First-principles data

- ordered Ge0.1Si0.9 (#160): PET-OMat-S (machine-learned potential) min. optical phonon freq. at Γ (imag. as negative) 71.27 1/cm
- lead chloride (PbCl2), freestanding sheet, in-plane strain: +1.5%, biaxial: PET-OMat-S (machine-learned potential) min. optical phonon freq. at Γ (imag. as negative) 64.72 1/cm
- SbScSe2Te (#160): LDA electron effective mass m* 0.52 m₀
- Cu4Ni (#166): EAM (force field) min. optical phonon freq. at Γ (imag. as negative) 66.94 1/cm
- BiBaNa (#189): SevenNet-0 (machine-learned potential) atomic volume 38.3 Å³/atom; vs experiment: volume = 36.16 Å³/atom (diffraction)
- ordered Ta1.5Nb1.5Pb (#155): PBE calculated electronic band gap 0.00 eV
- Co3Mo (#221), lattice fixed to that of TaCo3: PBE net magnetization 0.20 μ_B/atom
- ordered Zr0.5Ti0.5S2 (#164): PBE+D3(BJ) (remark: without LO-TO splitting) highest-frequency Γ mode without LO–TO splitting 368 1/cm